Simulation summary

Hf2TiGa2 (P4/mbm), (100) surface, 10.4 Å film by HSE → magnetic moment 0.5 μB/atom
Fe2Ir (C2/m), (110) surface, 7.9 Å film by HSE → magnetic moment 2.5 μB/atom
Fe5Pt5Pd2, (100) film, about 12 Å thick (on the ordered crystal's own axes), with Mn for the outermost Fe by GGA-PBEsol → magnetic moment 1.5 μB/atom
neptunium triiodide (Cmcm), atomically thin sheet, 1 monolayer by HSE06+D3(BJ) → magnetic moment 1.0 μB/atom
LaFe<sub>2</sub>Si (R3m), (11-20) facet, 5.9 Å thick film by r2SCAN+SOC → magnetic moment 1.1 μB/atom
CaFePN (P4/nmm), (100) surface, 3.6 Å film by GGA-PBEsol → magnetic moment 0.4 μB/atom
CoPt<sub>2</sub> (I4/mmm) by v2-sregTM → magnetic moment 0.9 μB/atom
B20 manganese monogermanide by r²SCAN → magnetic moment 1.3 μB/atom [experiment: saturation moment per atom = 1 μB (cubic B20 (FeSi type), ceramic, high-field magnetisation)]
Mn3N, (11-20) film, about 8 Å thick, with Ni for the outermost Mn by GGA-PBEsol (remark: doubtful) → magnetic moment 0.0 μB/atom
Ni5Pt3Pd6Al2 (C2) by r²SCAN (remark: doubtful) → magnetic moment 0.3 μB/atom
Co<sub>3</sub>Pt<sub>3</sub>Ni<sub>2</sub> (Immm), (1 0 0) facet, 9.1 Å thick film by r²SCAN → magnetic moment 1.1 μB/atom
Y<sub>3</sub>IrO<sub>7</sub> (Cmcm) by HSE → magnetic moment 0.2 μB/atom
Mg<sub>2</sub>VI<sub>6</sub> (P-31m), atomically thin sheet, 1 monolayer by HSE06+D3 → magnetic moment 0.3 μB/atom
TaNbCrFe (P4mm), (1 1 0) facet, 6.5 Å thick film by GGA-PBEsol → magnetic moment 0.4 μB/atom
Co<sub>5</sub>Pt<sub>4</sub>Ni<sub>4</sub> (I4/m) by GGA-PBEsol → magnetic moment 1.0 μB/atom
ULi2Br6 (#163), ultrathin sheet, 1-layer slab by HISS (remark: not the ground state) → magnetic moment 0.2 μB/atom
MnPd2Ga (I4/mmm), (100) surface, 4.0 Å film by GGA-PBEsol → magnetic moment 1.1 μB/atom
Co2NiAg (P4mm), (110) surface, 3.7 Å film by GGA-PBEsol → magnetic moment 1.1 μB/atom
LaCrOSe<sub>2</sub> (C2/m), (0 1 0) facet, 3.9 Å thick film by GGA-PBEsol → magnetic moment 0.6 μB/atom
Ir<sub>2</sub>Co (C2/m), (1 0 0) facet, 9.3 Å thick film by BLYP → magnetic moment 0.7 μB/atom
UNa2I6 (#148), ultrathin sheet, 1-layer slab by HSE06+D3(BJ) → magnetic moment 0.2 μB/atom
FeCoNi<sub>4</sub> (Pmm2), (1 1 0) facet, 8.0 Å thick film by HSE → magnetic moment 1.4 μB/atom
Ta<sub>3</sub>V<sub>3</sub>SiGe<sub>2</sub> (P-62m) by r²SCAN → magnetic moment 0.4 μB/atom
IrRhCoCu (P3m1) by HSE → magnetic moment 0.9 μB/atom